First-principles data

* Hf4CO3 (Pm-3m): HSE06 hybrid DFT theoretical band-gap energy 0.00 eV
* BaAuGe3 (I4mm): vdW-DF-C09 theoretical band-gap energy 0.00 eV
* In2Ga2SbN5 (R3m): HSE06 hybrid DFT theoretical band-gap energy 0.00 eV
* PtCu2In (P4/mmm): DFT-LDA theoretical band-gap energy 0.00 eV
* Ba2ZrS2Te2 (I4/mmm): HSE06 hybrid DFT theoretical band-gap energy 0.63 eV
* Cs2Rb2BeP2 (R-3m): RS-DDH theoretical band-gap energy 2.16 eV
* LiZr3 (Cmcm): HSE06 hybrid DFT theoretical band-gap energy 0.00 eV
* Al2Te5 (I4/m): PBE0-1/3 theoretical band-gap energy 2.86 eV
* CdY4Se7 (Cm), cell parameters taken from MgY4Se7: PBEsol+U theoretical band-gap energy 0.66 eV
* tetragonal barium peroxide (I4/mmm): HSE06 hybrid DFT theoretical band-gap energy 3.85 eV
* In3Al2P4Sb (R3m), cell parameters taken from In3Al2As4Sb: HSE06 hybrid DFT theoretical band-gap energy 0.00 eV
* CrReNi8 (P4/m): HSE06 hybrid DFT theoretical band-gap energy 0.00 eV
* ordered Mo0.75W0.25S3 (P1): HSE06 hybrid DFT (remark: doubtful: it relaxed to a cell whose proportions differ from the given one's by over 8%) theoretical band-gap energy 1.89 eV
* Al5Bi3Se3 (Pmm2): HSEsol theoretical band-gap energy 0.54 eV
* Lu3Si2N3O4 (I-4m2): r2SCAN meta-GGA theoretical band-gap energy 2.19 eV
* Mg2Zn2SSe3 (R3m): GW (G₀W₀@HSE06) theoretical band-gap energy 3.38 eV
* Na3LuBr6 (R3): HSE06 hybrid DFT theoretical band-gap energy 5.71 eV
* zinc-blende magnesium telluride, uniaxial strain ε = +1.2% along [110]: vdW-DF3-opt1 theoretical band-gap energy 2.28 eV; vs lab value: unstrained MgTe (F-43m): band gap 3.5 eV (quoted in the Experimental column of Table 1)
* MoSiGe (P3212), under biaxial strain of +1.5% in the (0001) plane, other dimensions fixed: r2SCAN meta-GGA (remark: doubtful: the gap is so narrow that the bands may be crossed or inverted) theoretical band-gap energy 0.13 eV
* SrAuSn2Si (I4mm): optB86b-vdW theoretical band-gap energy 0.00 eV
* Ge3Si11 (R3m), uniaxial strain ∥ [1-100]: +2.4%, transverse dimensions constant: DFT-LDA theoretical band-gap energy 0.35 eV
* Ca2LaRuO6 (P-1): DFT (PBEsol) (remark: not the ground state; doubtful: the gap is so narrow that the bands may be crossed or inverted) theoretical band-gap energy 0.11 eV
* Li4Sr3SnSiN6 (Cm): HSE06 hybrid DFT theoretical band-gap energy 3.11 eV
* CaIn3Zn (I4mm): HSE06 hybrid DFT theoretical band-gap energy 0.00 eV
* ordered GeS0.5Se1.5 (Cm), -1.2% (001) biaxial strain: QSGW theoretical band-gap energy 3.04 eV
* SrS2O6 (R3): rVV10 theoretical band-gap energy 4.91 eV
* TaPt (Pmma), uniaxial strain ε = -1% along [001]: HSE06 hybrid DFT theoretical band-gap energy 0.00 eV; vs lab value: unstrained TaPt (phase not stated): band gap 0 eV (a metal, no gap)
* ZrSiC2 (P3m1): QSGW theoretical band-gap energy 1.29 eV
* LaSBr (P4/nmm): rVV10+SOC theoretical band-gap energy 2.75 eV
* wulfenite (PbMoO4) (I41/a): RS-DDH theoretical band-gap energy 4.14 eV
* ScPt2Zn2Ga2 (R-3m): HSE12s theoretical band-gap energy 0.00 eV
* Y2Si2O7 (C2/m), on the lattice of Sc2Si2O7: DD-r2SCANH theoretical band-gap energy 8.69 eV